PBE+D3(BJ) run on δ-GaSe finished: Hill-averaged shear modulus GH = 19.08 GPa, E_Hill = 47.47 GPa, C11 = 92.70 GPa, C12 = 24.28 GPa, C13 = 10.32 GPa
LDA run on Al2NP (P3m1, No. 156) finished: lowest optical phonon frequency at Γ (imaginary shown as negative) = 147.4 cm^-1
PET-MAD-S 1.6+D3(BJ) (machine-learned potential) run on 1T-HfSe2 (P-3m1) (remark: without LO-TO splitting) finished: highest-frequency Γ mode without LO–TO splitting = 230 cm^-1
LDA run on magnesium lead tin oxide (MgPbSn2O6) (R3, No. 146) finished: electron band mass = 0.70 m0
GGA-PBEsol run on niobium platinum silicide (NbPtSi2) (Pmmm, No. 47) finished: D_calc = 9.955 g cm⁻³, average nearest-neighbor distance = 2.651 angstrom, unit-cell parameter a = 3.238 angstrom, lattice constant b = 4.199 angstrom, lattice constant c = 4.223 angstrom, average Nb-site bond length (12 nearest neighbors) = 2.763 angstrom
rSCAN run on Hf2NbVSi4 (Pmmm), on the lattice of Ti2NbVSi4 finished: mean density of states in a window of roughly ±0.2 eV centred on EF = 0.471 states/eV per atom
rev-vdW-DF2 run on AlBNSb (P3m1, No. 156) finished: cell volume per atom = 16.9 Å3/atom
revTPSS run on theta-Ni2Si (P63/mmc) finished: formation energy from the elements = -0.60 eV/atom; vs expt.: Ni2Si (orthorhombic, Pnma): formation enthalpy -34.1 kcal/mol (298 K)
MS2 run on MnP-type NiSi (Pnma, No. 62) finished: mean density of states in a window of roughly ±0.2 eV centred on EF = 0.245 states/eV per atom
RPBE run on Mn3SeO6 (R3) finished: magnetic moment = 0.70 μ_B/atom
r²SCAN run on GaP (R-3m), +0.5% biaxial strain in the (11-20) plane finished: cell volume per atom = 20.5 Å3/atom; vs expt.: unstrained GaP (F-43m): volume 20.24 Å³/atom (diffraction)
GGA-PBEsol run on beta-K2Hg3Ge2S8, -3% [100] uniaxial strain finished: elastic strain energy = 1.173 meV atom⁻¹, axial stress under uniaxial loading (tensile positive) = -0.440 GPa
PET-MAD-S 1.6 (machine-learned potential) run on KLaTi2O6 (Amm2), +2% biaxial strain in the (001) plane, other dimensions held finished: elastic strain energy = 11.37 meV atom⁻¹, average in-plane stress (σxx + σyy)/2 (tensile > 0) = 7.062 GPa
GGA-PBE run on HgZnSTe (R3m, No. 160), 6 GPa finished: lowest optical phonon frequency at Γ (imaginary shown as negative) = 24.53 cm^-1
r²SCAN run on ReVS3Te (P3m1) finished: mean density of states in a window of roughly ±0.2 eV centred on EF = 0.703 states/eV per atom
WC run on lead mercury telluride (PbHgTe2) (R-3m, No. 166) (remark: doubtful: it includes the strain energy of another functional's geometry) finished: formation energy from the elements = -0.18 eV/atom
LDA run on lithium cobalt niobium oxide (LiCoNbO4) (P4_322, No. 95) finished: computed E_gap = 0.00 eV
r²SCAN run on lead sulfide (PbS) (Cmcm, No. 63) finished: hole eff. mass (directional harmonic avg.) = 0.226 m0; vs expt.: PbS (halite, Fm-3m): hole mass 0.1 m_e (density-of-states)
GGA-PBEsol run on lithium chloride (LiCl) (P6_3mc, No. 186) finished: Hill-averaged shear modulus GH = 7.36 GPa, E_Hill = 20.18 GPa, C11 = 36.43 GPa, C12 = 22.59 GPa, C13 = 20.89 GPa; vs expt.: LiCl (NaCl structure, Fm-3m): shear modulus 19.23 GPa (polycrystal, 298 K, Voigt-Reuss-Hill average of single-crystal constants, from single-crystal elastic constants), Young's modulus 47.97 GPa (polycrystal, 298 K, Voigt-Reuss-Hill average of single-crystal constants, from single-crystal elastic constants)
r²SCAN run on NaGaSiO4 (I2_12_12_1, No. 24), 3 GPa finished: cell volume per atom = 11.2 Å3/atom
r²SCAN run on RhCu (Pm-3m) finished: magnetic moment = 0.59 μ_B/atom
GGA-PBEsol run on KLaHfSnO6 (P4mm, No. 99), +2.4% (001) biaxial strain finished: strain perpendicular to the (001) plane = -1.249 %
GGA-PBE run on titanium chromium aluminum nitride (Ti2Cr2AlN3) (P6_3mc, No. 186), -4.5% (0001) biaxial strain (remark: doubtful: a reported test of magnetic order or of stability may not show what is said of it) finished: magnetic moment = 0.44 μ_B/atom
GFN1-xTB (tight binding) run on PbSi5C6 (P3m1, No. 156), -3.6% (0001) biaxial strain finished: computed E_gap = 1.18 eV
SevenNet-l3i5 (machine-learned potential) run on MnVAsBi (P3m1, No. 156) (remark: without LO-TO splitting) finished: highest-frequency Γ mode without LO–TO splitting = 254 cm^-1
r2SCAN+rVV10 run on Mo3VSe4Te4 (Cm, No. 8), [100] axis strained by +1%, remaining dimensions unchanged finished: computed E_gap = 0.00 eV
PET-OMat-S (machine-learned potential) run on Er-Y-Ga-Cd compound ErYGaCd (F-43m, No. 216) finished: cell volume per atom = 24.2 Å3/atom
LAK run on lead zirconium oxide (Pb3Zr2O7) (I4/mmm, No. 139) (remark: doubtful: it includes the strain energy of another functional's geometry) finished: formation energy from the elements = -2.52 eV/atom
GGA-PBE run on PbSi2Ge3 (C222, No. 21), (010) in-plane biaxial strain of +3%, no out-of-plane cell relaxation finished: average nearest-neighbor distance = 2.545 angstrom, minimum first-shell coordination distance d_min of Pb = 2.742 angstrom, longest Pb–neighbour distance in the first coordination sphere = 2.748 angstrom
rSCAN run on TiSi6C7 (R3m, No. 160), -1.5% [0001] uniaxial strain finished: hole eff. mass (directional harmonic avg.) = 2.612 m0
GGA-PBE run on PdNiGeSi (Pmn2_1, No. 31) finished: formation energy from the elements = -0.40 eV/atom
GGA-PBE run on Ag-In-Sn-Bi compound Ag9InSnBi (P3m1, No. 156) finished: mean density of states in a window of roughly ±0.4 eV centred on EF = 0.327 states/eV per atom